First-principles data

1. In2Ga2S3Te in P3m1, Br substituting for S (site 1 of 3), 1 in 12: rVV10 calculated energy separation between the highest filled and lowest empty states 0.000 eV
2. hexagonal La2AuZnSi2 in P-6m2, neutral missing Au atom (VAu), simulation box of 24 atoms: r2SCAN meta-GGA density of states within about 0.4 eV of the Fermi energy 0.630 states/eV per atom
3. MnSn2SbO8 in Cmmm, neutral Sb-on-Sn antisite, 24-atom cell, from the pure elements: r2SCAN meta-GGA (remark: doubtful) energy of formation 1.17 eV
4. orthorhombic Cu2SnS2Se(1 1 0) slab in Cmc2_1, 17.3 Å thick: r²SCAN+SOC conduction band minimum below the vacuum level 4.90 eV
5. orthorhombic dicalcium lead tetraoxide in Fmmm: SevenNet-l3i5 (machine-learned potential) mean atomic volume 15.6 A^3/atom [measured: Ca2PbO4 (Pbam): volume 13.73 Å³/atom (diffraction)]
6. monoclinic Nb6W in C2/m: PET-OMAD-S (machine-learned potential) bulk elastic modulus 162 GPa
7. tetragonal Rh2AgAu3Zn6 in I4mm: r²SCAN+SOC mean atomic volume 14.8 A^3/atom
8. monoclinic SrSb2(0 1 0) slab in P2_1/m, 10.8 Å thick: HSE06 hybrid DFT calculated band gap E_g 0.00 eV
9. orthorhombic AuHS in Aem2: HSE12 calculated minimum vertical band gap 3.441 eV
10. NaAg3ZrSeS3 in R3m: r²SCAN+rVV10 harmonic average of the effective mass of holes over crystal directions 0.712 mₑ, NaAg3ZrSe4–NaAg3ZrS4 mixing energy (P-43m endmembers as reference) -1.733 meV per atom
11. monoclinic Sc2V2O7(0 1 0) slab in C2/m, 4.4 Å thick: HSE06 hybrid DFT conduction band minimum below the vacuum level 2.02 eV
12. Mo2Ru3Ni in P-6m2: r2SCAN meta-GGA (remark: doubtful) bulk elastic modulus 271 GPa
13. rhombohedral AgAl in R-3m, Sn-for-Al substitution (SnAl) (next to 3 Ag and 9 Al), 1 out of 16: HSE06 hybrid DFT (remark: doubtful) density of states within about 0.4 eV of the Fermi energy 0.237 states/eV per atom
14. YBiO3 in R-3, (0001) surface, 19.7 Å film: DFT-LDA conduction band minimum below the vacuum level 3.86 eV
15. InGa4AlN3As3 in P3: r2SCAN meta-GGA crystal density 5.540 g cm⁻³, mean nearest-neighbour (NN) spacing 2.106 Å, unit-cell edge length a 6.272 Å, unit cell dimension c 6.048 Å, average Ga nearest-neighbor distance 1.993 Å, average In nearest-neighbor distance 2.394 Å
16. Sc4Zr in I4/m, (110) surface, 15.2 Å film: N12 density of states within about 0.2 eV of the Fermi energy 1.639 states/eV per atom